When a nanosheet of HfSSe (+0.8% equibiaxial in-plane strain) is calculated with HSE06@PBE, the theoretical band gap is 1.7 eV. We ran DFT (PBE) on ordered Sn₁.₅Ge₁.₅N₄ (space group P6̄, #174) (+3% equibiaxial strain in (0001), other strain components zero) (remark: doubtful: the gap is so narrow that the bands may be crossed or inverted) and found that its theoretical band gap is 0.0 eV. When SnVS₄ (space group P2/m, #10) is calculated with r2SCAN meta-GGA, the theoretical band gap is 0.0 eV. When NbHfSr₂O₆ (space group P4/mmm, #123) (at p = 9 GPa) is calculated with optB88-vdW, the theoretical band gap is 0.0 eV. We ran r2SCAN meta-GGA on a nanosheet of WS₂ and found that its theoretical band gap is 1.9 eV. We ran HSE06@PBE on ordered In₀.₅Al₀.₅P (space group P4̄m2, #115) and found that its theoretical band gap is 2.3 eV. As measured, In0.5Al0.5P (zincblende random alloy, F-43m) has a smallest direct gap of 2.6 eV (film, low-temperature optical absorption). When HfNb2TaC4 (space group R3m) is calculated with r2SCAN meta-GGA, the theoretical band gap is 0.0 eV. When ZrTiN2 (space group R-3m) (+1.6% biaxial strain in the (0001) plane, other dimensions held) is calculated with DFT (PBEsol), the theoretical band gap is 0.0 eV. We ran RPBE+D3 on Al2CTe (space group R3m) (-3% uniaxial strain along [1-100]) and found that its theoretical band gap is 0.0 eV. We ran PBEsol+D3 on RbHS (space group P21/m) and found that its theoretical band gap is 3.1 eV. We ran HSE06@PBE on wurtzite AlN (under uniaxial strain of -4.5% in the [112̄0] direction, other dimensions fixed) and found that its theoretical band gap is 5.8 eV. In experiments on unstrained AlN (P63mc), the band gap is 6.0 eV (direct). When rutile HfO₂ is calculated with PBE0@PBE, the theoretical band gap is 6.5 eV. Measurements on HfO2 (phase not stated) find a band gap of 5.68 eV (approximate value). We ran B3LYP on PbGe3Se4 (space group Pm) and found that its theoretical band gap is 1.7 eV. We ran PBE0 on Al₆P₄AsSb (space group Cm, #8) and found that its theoretical band gap is 2.1 eV. We ran GW (G0W0@PBE) on ordered Zr₀.₅Hf₀.₅O₂ (space group I4̄m2, #119) (+3% equibiaxial strain in (001), other strain components zero) and found that its theoretical band gap is 5.6 eV. We ran GW (G0W0@LDA) on Al2PAs (space group P3m1) and found that its theoretical band gap is 2.2 eV.